[HSE06@PBE] ordered Sn0.0625Ge0.0625Si0.875 (P-42m, #111), -1.6% (001) biaxial strain: computed VBM–CBM gap = 0.7 eV
[GGA-PBEsol] AlCuLa2 (P4/mmm, #123), -1.5% strain along [001], no Poisson relaxation: computed VBM–CBM gap = 0.0 eV
[r2SCAN meta-GGA] BaSi2 (R-3m): computed VBM–CBM gap = 0.0 eV; vs lab value: BaSi2 (phase not stated): band gap = 1.3 eV (approximate value)
[PW91] AlCuRbN2 (P-4m2, #115), +1.5% equibiaxial strain in (001), other strain components zero: computed VBM–CBM gap = 0.0 eV
[RPBE] AlGaIn2O6 (P-6m2, #187), at a pressure of 3 GPa: computed VBM–CBM gap = 1.6 eV
[GW (G0W0@PBE)] BiInS2 (P3m1, #156), at a pressure of 1.5 GPa: computed VBM–CBM gap = 1.2 eV
[GGA-PBEsol] AlSc2N3 (P-3m1, #164), uniaxial strain ε = +2% along [11-20]: computed VBM–CBM gap = 0.2 eV
[revPBE+U+D3(BJ)-ATM] ordered Mg0.75Zn0.25O (R-3m, #166): computed VBM–CBM gap = 3.6 eV
[r2SCAN meta-GGA] ZrTiO4 (P4/nbm): computed VBM–CBM gap = 3.4 eV; vs lab value: ZrTiO4 (alloy, Pbcn): band gap = 3.65 eV (diffuse reflectance at room temperature)
[HSE06@PBE] ReTlS4 (I4_1/amd, #141), at a pressure of 2 GPa: computed VBM–CBM gap = 1.2 eV
[GGA-PBE] TiSnPb2O6 (Amm2, #38), -0.5% (001) biaxial strain: computed VBM–CBM gap = 2.2 eV
[r²SCAN0] HfTiO4 (P-4m2): computed VBM–CBM gap = 5.0 eV; vs lab value: HfTiO4 (orthorhombic, Pbcn): optical gap = 3.42 eV (film, annealed, indirect allowed transition, XPS Hf:Ti 0.38:0.62, optical absorption)
[HSE06 hybrid DFT] Ag2Cu2SeTe (P4mm), on the lattice of Na2Cu2SeTe: computed VBM–CBM gap = 0.0 eV
[r2SCAN meta-GGA] ordered Cd0.2Hg0.8S (R3m, #160), -0.8% (0001) biaxial strain (remark: doubtful: so small a gap may close between the k-points): computed VBM–CBM gap = 0.1 eV
[GGA-PBEsol] lanthanum scandium oxide (P3m1, #156), in the unit cell of LaYO3: computed VBM–CBM gap = 3.3 eV; vs lab value: unstrained LaScO3 (Pnma): band gap = 6.0 eV (onset of optical conductivity)
[r2SCAN meta-GGA] HgPb2B2O6 (R-3m, #166): computed VBM–CBM gap = 2.1 eV